First-principles data

tetragonal Mg6HgMnO8 in P4/mmm, no. 123 by r2SCAN+U → mean atomic volume 10.5 Å³/atom
orthorhombic ZnCrN2 in Pna21, no. 33 by DFT-r2SCAN → mean atomic volume 11.2 Å³/atom
cubic Tl3O4 in Fd-3m, no. 227 by DFT-PBEsol → mean atomic volume 16.0 Å³/atom
orthorhombic ordered Mg0.8Zn0.2Se in Cmc21, no. 36 by r2SCAN+rVV10 → mean atomic volume 25.3 Å³/atom
orthorhombic K2Te3 in Pnma, no. 62 by r2SCAN+rVV10 → mean atomic volume 36.8 Å³/atom; vs lab value: volume = 38.32 Å³/atom (diffraction)
chalcopyrite BeGeAs2 by HSEsol → mean atomic volume 19.3 Å³/atom
tetragonal Ta4Ru in I4/m, no. 87 by DFT-r2SCAN → mean atomic volume 17.0 Å³/atom
cubic Sc4CoAl in F-43m, no. 216 by revTPSS → mean atomic volume 19.6 Å³/atom
cubic Na10CaSn12 in I-43m, no. 217 by r2SCAN+rVV10 → mean atomic volume 30.1 Å³/atom; vs lab value: volume = 30.42 Å³/atom (293 K, diffraction)
rhombohedral Sc3NCl3 in R-3, no. 148 by r2SCAN+rVV10 → mean atomic volume 18.7 Å³/atom
monoclinic RbZnPO4 in P21, no. 4 by DFT-r2SCAN → mean atomic volume 15.3 Å³/atom
triclinic PdV2O6 in P-1, no. 2 by r2SCAN+U → mean atomic volume 13.8 Å³/atom
tetragonal CaIr2Ga2 in P4/nmm, no. 129 by DFT-r2SCAN → mean atomic volume 18.2 Å³/atom
rhombohedral AgBiO3 in R-3, no. 148 by r2SCANh → mean atomic volume 14.7 Å³/atom; vs lab value: volume = 14.81 Å³/atom (diffraction)
orthorhombic CeBN in Cmcm, no. 63 by DFT-r2SCAN → mean atomic volume 12.7 Å³/atom
orthorhombic ordered Mg0.8Hg0.2S in Cmc21, no. 36 by DFT-HSE06 → mean atomic volume 23.3 Å³/atom